Simulation summary

Ag2Li2TiS4 in I-42m was studied in PBEsol+DMFT, where its maximum long-time d-shell magnetic moment in the paramagnetic phase equals 0.000 μB and its highest instantaneous on-site magnetic moment of the d electrons equals 1.518 μB.
Within PET-MAD-S 1.6 (machine-learned potential), Hg4SSe2Te in I-42m is found to have a K0 of 46 GPa.
Within optB86b-vdW, white tin (Sn) is found to have a calculated energy band gap of 0.0 eV. When it is measured, the band gap is 0 eV (a metal, no gap).
Pt5Au in No. 123 was studied in r2SCAN meta-GGA, where its heat of formation equals 0.0 eV atom⁻¹.
ordered Sn0.125Ge0.8125Si0.0625 in No. 156 was studied in PET-OMat-S (machine-learned potential), where its cell volume per atom equals 25 A^3/atom.
MnIrO4 in No. 12 was studied in HSE06+D3(BJ) (remark: doubtful), where its calculated energy band gap equals 0.0 eV.
C16H20S2 in No. 2 was studied in r²SCAN+D3(BJ), where its a equals 6.728 Å, its lattice constant b equals 7.354 Å, its c lattice constant equals 7.730 Å, its ρ equals 1.329 g/cm3, its average nearest-neighbor distance ⟨dNN⟩ equals 1.156 Å and its shortest H nearest-neighbour distance equals 1.081 Å.
Within DFT-LDA, Ti2Sn in No. 194 (under +2.4% shear between [1-100] and [0001]) is found to have a calculated energy band gap of 0.0 eV.
COSe in R3m was studied in vdW-DF2, where its Voigt–Reuss–Hill shear modulus equals 3.96 GPa, its VRH Young's modulus equals 10.15 GPa, its elastic tensor component C11 equals 10.74 GPa, its elastic tensor component C12 equals 4.79 GPa and its elastic tensor component C13 equals 2.14 GPa.
Within PET-MAD-S 1.6 (machine-learned potential), Ba2CuAgSb2 in No. 187 is found to have a heat of formation of -0.9 eV atom⁻¹.
Within PET-MAD-S 1.6 (machine-learned potential), Ta4AuC2Sb in No. 187 is found to have a cell volume per atom of 15 A^3/atom.
Within DFT (PBEsol), 2H-AlP (-2.25% (0001) biaxial strain, out-of-plane dimension fixed) (remark: doubtful) is found to have a me* of 0.31 m_e.